First-principles data

Task: estimate the DFT (LDA) result for Li3RhO4 in Cmmm (remark: not the ground state).
Answer: volume per atom 8 Å³ per atom

Task: estimate the SCAN result for purple plague (AuAl2) in Fm-3m.
Answer: volume per atom 18 Å³ per atom
Experiment gives it a volume of 18.00 Å³/atom (diffraction).